Computed values

Formula	Space group	System	Method	Average volume per atom [Å³ per atom]	lab value
ZrPd4Pt4	Cm	-	r2SCAN+SOC	15.5	-
C5Ge4Si3	P3m1	-	PET-OMat-S (machine-learned potential)	13.0	-
PdPtAgGa	I4/mmm	-2% isotropic strain within the (001) plane	r2SCAN+D3(BJ)+SOC	14.8	-
Ru2Cu	P63/mmc	-	hybrid DFT (HSE06)	13.2	-
KTlAu4Nb2S8	Pm	-	PBE0	28.2	-
NbMo4	Fmmm	-	PET-OMat-S (machine-learned potential)	16.3	-
GaB2P3	P3m1	under 16 GPa	LAK	13.2	-
In4AlAs5	R3m	-	DFT (PBEsol)	27.1	-
L12 NbRh3	-	-1.5% isotropic strain within the (110) plane	HSE12	13.8	unstrained NbRh3 (Pm-3m): volume = 14.34 Å³/atom (diffraction)
Sc2ZnAl	P4/mmm	-	DFT (PBEsol)	18.4	-
HfTaAu	P4/nmm	-	DFT (PBEsol)	18.4	-
YInF4	C2/c	-	DFT (r2SCAN)	18.4	-